Calculated properties

compound	symmetry	case	theory	calculated Eg [eV]	lab value
AlCd2AgTe4	#121	-1.5% biaxial strain parallel to (001)	DD-RSH-CAM	2.03	-
Li2TeIBr5	Cm	+2% uniaxial strain along [100]	HSE06+D3	2.75	-
OsRe7	#187	-	SG4	0.00	-
3R-CuScO2	-	ε_biax = +1.5% in the (11-20) plane, all other strains zero	HSE06 hybrid DFT	3.64	unstrained CuScO2 (3-layer polytype, R-3m): optical gap 3.88 eV (powder, UV-vis absorption spectra)